First-principles data

Q: What does rigid-ion Morse (force field) give for normal spinel Mg2TiO4 [Fd-3m]?
A: The V/N is 10.8 Å^3/atom.

Q: What does LDA give for Ti2S3Se [P3m1] (+0.75% biaxial strain in the (0001) plane) (remark: doubtful)?
A: The N(E) within ~0.2 eV of EF is 0.210 states/eV per atom.

Task: estimate the r2SCAN result for Ge5HfN8 [I-4].
Answer: hole effective mass (harmonic mean over directions) 1.095 mₑ

Task: estimate the r2SCAN result for SnWO5 (tin tungsten oxide) [Cc] (uniaxial [010] strain of -3%, laterally clamped) (remark: doubtful).
Answer: CBM effective mass 1.34 mₑ

Task: estimate the PBE result for the Co-Ni-Cu compound Co10NiCu [P3m1].
Answer: N(E) within ~0.4 eV of EF 0.955 states/eV per atom, electron spin polarization in an energy window around EF -61.58 % and maximum local spin moment 1.699 μ_B

Q: What does PBEsol give for PbTiO3 (lead titanium oxide) [Amm2] (remark: doubtful: it includes the strain energy of another functional's geometry)?
A: The E_form is -2.35 eV/atom.
Measurements on PbTiO3 (macedonite, P4mm) find a formation enthalpy of -1198.7 kJ/mol (298.15 K).

Q: What does r2SCAN give for NiSi [Pmmn]?
A: The V/N is 11.3 Å^3/atom.
In the lab, NiSi (Pnma) shows a volume of 12.10 Å³/atom (diffraction).

Q: What does rigid-ion Morse (force field) give for Ba3ZrTi2O9 [Amm2] (+1% biaxial strain in the (001) plane) (remark: doubtful)?
A: The V/N is 13.7 Å^3/atom.

Q: What does EAM (force field) give for the Zr-Co-Al compound Zr6CoAl2 [P-62m] (remark: doubtful: it relaxed to a cell whose proportions differ from the given one's by over 8%)?
A: The V/N is 20.5 Å^3/atom.

Task: estimate the PBEsol result for NiTiSb (nickel titanium antimonide) [F-43m] (keeping the NiMnSb lattice) (remark: without LO-TO splitting).
Answer: maximum zone-center phonon frequency (no LO-TO splitting) 241 1/cm

Task: estimate the PET-OMat-S (machine-learned potential) result for Cu3PBi [Pmm2] (remark: without LO-TO splitting).
Answer: maximum zone-center phonon frequency (no LO-TO splitting) 363 1/cm

Task: estimate the PBEsol result for CoZnOTe [P3m1].
Answer: mass per unit volume 6.511 g/cm^3, avg. NN distance rNN 2.098 angstrom, a-axis lattice constant 3.493 angstrom, lattice parameter c 6.467 angstrom and ⟨dNN⟩ (Te site, 4-fold coordination) 2.605 angstrom

Task: estimate the vdW-DF-cx result for Sc2Al2BN5 [R3m].
Answer: CBM effective mass 1.80 mₑ

Task: estimate the PBE result for Ti2NbGe6 (titanium niobium germanide) [C222].
Answer: calculated E_gap 0.00 eV

Q: What does HSE06@PBE give for 2H-SiC (-1% (0001) biaxial strain)?
A: The calculated E_gap is 3.08 eV.
Measurements on unstrained SiC (2H, P63mc) find a band gap of 3.2 eV.

Task: estimate the LDA result for ZrNbMo2Si4 (zirconium niobium molybdenum silicide) [Pmmm] (remark: doubtful: it includes the strain energy of another functional's geometry).
Answer: E_form -0.28 eV/atom

Task: estimate the HSE06@PBE result for CdZn2O3 (cadmium zinc oxide) [P63mc] (uniaxial [0001] strain of +1.6%).
Answer: calculated smallest valence-to-conduction band gap at the same k-point 1.601 eV

Q: What does mBJ give for GeHf5N8 [I-4]?
A: The hole effective mass (harmonic mean over directions) is 1.691 mₑ.

Task: estimate the SCAN result for NiAs-type CrSb [P63/mmc] (spins ferromagnetic).
Answer: N(E) within ~0.4 eV of EF 0.427 states/eV per atom, electron spin polarization in an energy window around EF 50.22 % and maximum local spin moment 3.163 μ_B
In experiments on CrSb (B8_1 (NiAs type), P63/mmc), the ordered moment is 2.7 μB (for Cr, given as 2S, below Neel point, neutron diffraction).

Q: What does MACE-MPA-0 (machine-learned potential) give for TiGe3O8 [C2/m]?
A: The V/N is 9.9 Å^3/atom.

Q: What does PBEsol give for a sheet of CdI2?
A: The a-axis lattice constant is 4.221 angstrom, the avg. NN distance rNN is 2.974 angstrom, the out-of-plane distance between the outermost atoms is 3.410 angstrom, the minimum distance from Cd to its nearest neighbors is 2.974 angstrom and the longest Cd–neighbour distance in the first coordination sphere is 2.974 angstrom.

Q: What does PBE give for HgSb3 (mercury antimonide) [Pm-3m]?
A: The N(E) within ~0.2 eV of EF is 0.706 states/eV per atom.

Q: What does PBE give for Co2RuO4 [Imma] (+1% uniaxial strain along [010])?
A: The net magnetization is 0.38 μB per atom.

Q: What does PET-MAD-S 1.6 (machine-learned potential) give for xenotime YPO4 [I41/amd]?
A: The V/N is 12.0 Å^3/atom.
In the lab, YPO4 (I41/amd) shows a volume of 11.94 Å³/atom (diffraction).

Task: estimate the PBE+D3 result for K2SnTe3 (potassium tin telluride) [Cmce] (-0.75% (010) biaxial strain).
Answer: V/N 36.3 Å^3/atom
As measured, unstrained K2SnTe3 (Cmce) has a volume of 36.01 Å³/atom (170 K, diffraction).

Q: What does LDA give for LuYO3 [P3m1]?
A: The elastic Debye temperature θD is 380.5 K.

Q: What does PBE give for a sheet of Sb8Se6Te5S (+1% biaxial strain in its plane)?
A: The calculated smallest valence-to-conduction band gap at the same k-point is 0.677 eV.

Q: What does PBE give for BaNiO3-type BaTiS3 (at a pressure of 3 GPa)?
A: The a-axis lattice constant is 6.640 angstrom, the lattice parameter c is 5.742 angstrom, the mass per unit volume is 4.261 g/cm^3, the avg. NN distance rNN is 2.598 angstrom, the minimum distance from S to its nearest neighbors is 2.417 angstrom and the longest S–neighbour distance in the first coordination sphere is 2.417 angstrom.
Experiment gives BaTiS3 (BaNiO3 type, P63/mmc) at ambient pressure a = 6.73, c = 5.829 Å (hexagonal axes, may be orthorhombic).

Q: What does PBEsol give for SrRuO3 (strontium ruthenium oxide) [Pnma] (uniaxial [001] strain of -1%)?
A: The longest O–neighbour distance in the first coordination sphere is 1.984 angstrom and the mean transverse normal strain is 0.386 %.

Q: What does PBEsol give for RuVO4 (ruthenium vanadium oxide) [Cmmm] (+1.5% (001) biaxial strain)?
A: The V/N is 10.0 Å^3/atom.

Task: estimate the PBE+D3(BJ) result for Ga3PAs2 [Cm] (uniaxial [001] strain of -2.4%).
Answer: V/N 22.1 Å^3/atom

Task: estimate the LDA result for vacancy-ordered double perovskite Rb2PdCl6 (remark: doubtful).
Answer: hole effective mass (harmonic mean over directions) 1.764 mₑ